Calculations on Al4Se3SH4 (space group P1) with r2SCAN+D3(BJ) yield a D_calc of 2.549 g cm⁻³, an average distance from each atom to its closest neighbor of 1.843 Å, a lattice constant a of 3.695 Å, a lattice parameter b of 6.396 Å, an avg. distance from Se to its 3 NNs of 2.435 Å and an avg. distance from S to its 3 NNs of 2.331 Å.
Calculations on FrInS2 (space group C2/c) with DFT-r2SCAN yield a lattice constant a of 8.048 Å, a lattice parameter b of 12.38 Å, a unit-cell edge length c of 6.448 Å, a D_calc of 4.589 g cm⁻³, an average distance from each atom to its closest neighbor of 2.794 Å and an angle between the a and c axes of the conventional cell of 115.1 °.
Calculations on YAu5 (space group P4/mmm) with DFT-r2SCAN yield a lattice constant a of 3.658 Å, a unit-cell edge length c of 8.703 Å, a D_calc of 15.31 g cm⁻³ and an average distance from each atom to its closest neighbor of 2.826 Å.
Calculations on KNaSrSn (space group F-43m) with AM05 yield a calculated Eg (direct) of 0.732 eV.
Calculations on LiBa4AgC2O10 (space group I-42m) with DFT-r2SCAN yield a D_calc of 5.396 g cm⁻³, an average distance from each atom to its closest neighbor of 1.852 Å, a lattice constant a of 5.846 Å, a unit-cell edge length c of 15.28 Å and a ⟨d⟩ from the Ag site to its 4 NNs of 1.996 Å.
Calculations on Mg3BN3 (space group P63/mmc) (-1.5% uniaxial strain along [1-100]) with mBEEF yield a strain energy of 1.191 meV atom⁻¹ and a uniaxial stress σ (positive in tension) of -1.850 GPa.
Calculations on bismuth(III) fluoride (space group Cmcm) with MACE-MPA-0+D3(BJ) (machine-learned potential) yield an average volume per atom of 13.7 Å³ per atom. In the lab, BiF3 (Fm-3m) shows a volume of 12.10 Å³/atom (295 K, diffraction).
With DFT-PBEsol, we obtain for Sr3SnO4 (space group Amm2) a softest optical mode frequency at q = 0 (negative if unstable) of -215.5 cm^-1, an average high-frequency dielectric constant of 5.257 and a direction-averaged n(0) of 2.293.
Calculations on half-Heusler sodium zinc antimonide with r2SCAN+D3(BJ) yield an E_f of -0.37 eV/atom.
With SevenNet-0 (machine-learned potential), we obtain for Y3RhGa3Si2 (space group P-62m) an average volume per atom of 19.4 Å³ per atom.
Calculations on lanthanum sulfofluoride (space group R-3m) with DFT-HSE06 yield a calculated Eg of 3.79 eV. Experimentally, LaSF (P4/nmm) has a band gap of 2.8 eV (optical absorption edge).
Calculations on Ag7Sn (space group Fm-3m) (ε_biax = +1.5% in the (111) plane) with DFT-PBEsol yield an average volume per atom of 17.7 Å³ per atom.
Calculations on Lu2C3N6 (space group C2/m) with optB88-vdW (remark: doubtful) yield a harmonic mean of the directional hole effective masses of 1.373 m_e.
Calculations on Nb3Fe3Ni3InGa2 (space group Imm2) with PBEsol+DMFT yield a long-time d-shell moment in the paramagnet (maximum over sites) of 1.139 μ_B, a highest instantaneous on-site magnetic moment of the d electrons of 1.968 μ_B and a quasiparticle mass enhancement factor m*/mb of 2.392.
Calculations on Rb3KN4F2 (space group Cm) with DFT-PBEsol yield an E_f of -1.15 eV/atom.
Calculations on SiGe (space group Pnnm) with DFT-r2SCAN (remark: without LO-TO splitting) yield a highest optical phonon frequency at Γ of 481 cm^-1. As measured, Si0.5Ge0.5 (diamond-type random alloy, Fd-3m) has a highest zone-centre phonon of 490 cm⁻¹ (film, 300 K, Raman scattering).
With PBEsol+DMFT, we obtain for WTi2Al (space group P42/mmc) a calculated Eg of 0.00 eV.
Calculations on HfTeCl2 (space group R3m) with LDA+SOC yield a CBM effective mass of 0.55 m_e.
Calculations on Ga3SbAs2 (space group I-4m2) with DFT-PBEsol (remark: doubtful: two programs disagree under PBEsol) yield a phonon thermal conductivity along the c-axis at room temperature of 16.09 W/mK.
Calculations on V2AlC MAX phase (space group P63/mmc) (+3% uniaxial strain along [1-100]) with DFT-r2SCAN yield a softest optical mode frequency at q = 0 (negative if unstable) of 110.8 cm^-1.
With DFT-r2SCAN, we obtain for Ta2V3N5 (space group P-6m2) an average volume per atom of 9.5 Å³ per atom.
Calculations on MgIn2HfO6 (space group R3) with SevenNet-l3i5 (machine-learned potential) yield an average volume per atom of 12.5 Å³ per atom.
Calculations on Cd2Hg2ZnS5 (space group R3m) (ε_biax = -1.5% in the (0001) plane) with DFT-HSE06 (remark: without LO-TO splitting) yield a highest optical phonon frequency at Γ of 328 cm^-1.
Calculations on SrCdBiF (space group P4/nmm) with DFT-HSE06 yield a softest optical mode frequency at q = 0 (negative if unstable) of 47.85 cm^-1.